Crystal	Symmetry	System	Theory	Remark	Result	experiment
BaCaCdS₃	Cmcm	-	r2SCAN+D3(BJ)	doubtful: it includes the strain energy of another functional's geometry	energy of formation -1.94 eV per atom	-
LiTlCl₂	Cmcm	+1.5% biaxial strain parallel to (010)	r2SCAN	without LO-TO splitting	top optical phonon 361 cm⁻¹	-
Ba₂AuAs	R3̄m	-	HSE06	doubtful: it includes the strain energy of another functional's geometry	energy of formation -1.02 eV per atom	-
HgSbO₂F	P2₁/m	in the CdSbO₂F lattice	r2SCAN+rVV10	-	computed band gap 1.30 eV	-
In₃AlGa₃SbAs₆	Cm	-	r2SCAN	-	volume 25.9 Å³ per atom	-
LaAgN	P4/nmm	-	PBEsol	-	energy of formation -0.85 eV per atom	-
RuIn₃	P4₂/mnm	under uniaxial strain of +0.8% in the [110] direction	HISS	-	computed smallest direct gap 1.191 eV; energy relative to the unstrained cell 0.663 meV/atom; uniaxial stress, positive in tension 1.209 GPa	-
4H-SnS₂	P6₃mc	(0001)-plane biaxial strain: +2%, cell clamped out of plane	HSE06+D3(BJ)	-	computed band gap 2.07 eV	unstrained SnS2 (4-layer polytype, P63mc): band gap 2.22 eV (optical absorption)
Hf4In	Immm	-	LDA	-	density of states within about 0.4 eV of the Fermi level 1.061 states/eV per atom	-
TiNiGe	Pnma	-1% uniaxial strain along [010]	r2SCAN	without LO-TO splitting	top optical phonon 316 cm⁻¹	-
alpha-Sn	Fd-3m	-0.5% biaxial strain in the (110) plane	r2SCAN	-	density 5.608 g/cm³; mean distance to the nearest neighbour 2.834 Å; shortest distance from Sn to its first shell of neighbours 2.834 Å; longest distance from Sn to its first shell of neighbours 2.840 Å; strain normal to the (110) plane 0.315 %	unstrained Sn (grey tin, Fd-3m): density 5.75 g/cm³ (293 K)
LiNbO3-type ZnSnO3	R3c	-	r2SCAN+D3(BJ)	-	computed band gap 2.06 eV	band gap 3.4 eV